compound; space group; system; functional; remark; result; expt.
HfS3 (hafnium sulfide); P21/m; +4.5% [010] uniaxial strain, lateral dimensions fixed; SOGGA11-X; -; theoretical band gap 3.94 eV; unstrained HfS3 (ZrSe3 type, P21/m): optical gap = 2.8 eV (optical absorption)
YLu2F3Br6; C2/m; -; r2SCAN+D3(BJ)-ATM; -; volume 27.9 Å³ per atom; -
Mg3GeS4; I-42m; -; WC; -; mean electron mass 0.51 electron masses; -
V2MoFe intermetallic; F-43m; -; DFT (r2SCAN); doubtful; "density of states within about 0.2 eV of the Fermi level 0.738 states/eV per atom; mean Fermi velocity 3.747 10⁵ m/s; spin polarisation near the Fermi level 20.98 %; largest spin moment on one atom 2.440 μB"; -
Ba2NbS2Se2; I4/mmm; -; rMS-RPBEl; -; density of states within about 0.2 eV of the Fermi level 0.551 states/eV per atom; -
RbAgCl2; P4/nmm; -; MS-B86bl; -; volume 32.6 Å³ per atom; -
Sc3PdNi2 intermetallic; P4/mmm; -; hybrid DFT (HSE06); -; theoretical band gap 0.00 eV; -
MgHg4O5; I4/m; on the lattice of MgCd4O5; DFT (r2SCAN); -; lowest optical phonon at the zone centre (negative if imaginary) 67.71 cm⁻¹; -
Ra2ZnSO6; Fm-3m; -; DFT-LDA; -; lowest optical phonon at the zone centre (negative if imaginary) -113.2 cm⁻¹; -
TiWPtAl3 intermetallic; Amm2; -3% uniaxial strain parallel to [010]; DFT (PBEsol); -; "density of states within about 0.2 eV of the Fermi level 0.301 states/eV per atom; energy relative to the unstrained cell 5.918 meV/atom; uniaxial stress, positive in tension -4.267 GPa"; -
Fe2Co intermetallic; P-3m1; -; DFT (r2SCAN); without LO-TO splitting; top optical phonon 305 cm⁻¹; -
rock-salt InN; Fm-3m; -1.5% uniaxial strain parallel to [110]; PBEsol+D3; -; volume 12.2 Å³ per atom; unstrained InN (P63mc): volume = 15.39 Å³/atom (diffraction)
ZnGaSnBi3 intermetallic; C2; -; DFT (PBEsol); -; volume 33.4 Å³ per atom; -
ScSCl; Pmmn; -; HSE06+D3; -; "lattice constant a 3.680 Å; lattice constant b 5.087 Å; lattice constant c 7.600 Å; density 2.625 g/cm³; mean distance to the nearest neighbour 2.520 Å; mean distance from S to its 4 nearest neighbours 2.567 Å"; -
ZrAl2Ga intermetallic; I4/mmm; -; hybrid DFT (HSE06); -; "density of states within about 0.2 eV of the Fermi level 0.257 states/eV per atom; mean Fermi velocity 8.065 10⁵ m/s; shear modulus (Hill average) 88.51 GPa; Young's modulus (Hill average) 209.4 GPa; elastic constant C11 198.6 GPa; elastic constant C12 100.8 GPa"; -
ordered Ba0.5Ca0.5F; C2/m; -; SevenNet-l3i5 (machine-learned potential); -; volume 26.0 Å³ per atom; -
Nb5C2N3; P-6m2; -; DFT (r2SCAN); -; "resistivity from phonons at 300 K (in the basal plane) 15.61 μΩ cm; resistivity from phonons at 300 K (along c) 183.6 μΩ cm; electron-phonon coupling constant λ 0.314; electrons' mean free path at 300 K 6.478 nm"; -
CaZn2Sn intermetallic; Fm-3m; -; BEEF-vdW; -; lowest optical phonon at the zone centre (negative if imaginary) 91.69 cm⁻¹; -
Pd4S (palladium sulfide); P-421c; +1% uniaxial strain parallel to [110]; DFT (PBEsol); without LO-TO splitting; top optical phonon 333 cm⁻¹; -
Ti2Ta2SeS; Imma; -; HSE06+D3(BJ); -; "density of states within about 0.4 eV of the Fermi level 0.369 states/eV per atom; shear modulus (Hill average) 86.29 GPa; Young's modulus (Hill average) 208.8 GPa; highest zone-centre vibration of the computed cell 367.2 cm⁻¹; energy of mixing from TiTaSe and TiTaS in the P4/nmm structure 11.28 meV/atom; Poisson's ratio (Hill average) 0.210"; -
Ca2Sc2O5; C2/m; -; WC; -; theoretical smallest direct gap 3.472 eV; -
Li3Rh6Si2Ge; Immm; -; DFT (r2SCAN); -; mean distance from Si to its 8 nearest neighbours 2.492 Å; -
SrPtSeO6; P312; keeping the SrPtWO6 lattice; r2SCAN+D3(BJ)-ATM; -; "lowest optical phonon at the zone centre (negative if imaginary) 117.5 cm⁻¹; mean electronic relative permittivity 4.562; long-wavelength refractive index (mean over directions) 2.136; birefringence (extraordinary less ordinary index) -0.553"; -
ZnAu2Al intermetallic; P63/mmc; keeping the MgAu2Al lattice; r2SCAN+SOC; -; density of states within about 0.2 eV of the Fermi level 0.192 states/eV per atom; -
CsInBr2; R-3m; +2.25% biaxial strain in the (0001) plane, other dimensions held; DFT (r2SCAN); -; "mean electronic relative permittivity 3.317; long-wavelength refractive index (mean over directions) 1.821; birefringence (extraordinary less ordinary index) -0.094"; -
β-PtO2; Pnnm; -; DFT (PBEsol); -; theoretical band gap 0.58 eV; PtO2 (P-3m1): band gap = 1.3 eV (film, optical)
PtNi2Ge3 (platinum nickel germanide); P4/mmm; -; HSEsol; -; volume 13.2 Å³ per atom; -
P2Te3; C2/m; -; HSE06+D3(BJ); -; theoretical band gap 0.23 eV; -
GaNbO4 (gallium niobium oxide); F-43m; -; BLYP; -; volume 26.2 Å³ per atom; GaNbO4 (C2): volume = 12.59 Å³/atom (diffraction)
ordered Cd0.75Zn0.25O; Pm; [001]–[010] shear strain: +3.6%; SOGGA11-X; -; theoretical smallest direct gap 3.181 eV; unstrained Cd0.75Zn0.25O (alloy, Fm-3m): optical gap = 2.8 eV
GaAl4As4P; I-4m2; -; PET-OMat-S (machine-learned potential); -; volume 23.0 Å³ per atom; -
Rh2Co3Ni intermetallic; C2/m; +2% uniaxial strain parallel to [001]; HSE12s; doubtful: the cell isn't fully relaxed; theoretical band gap 0.00 eV; -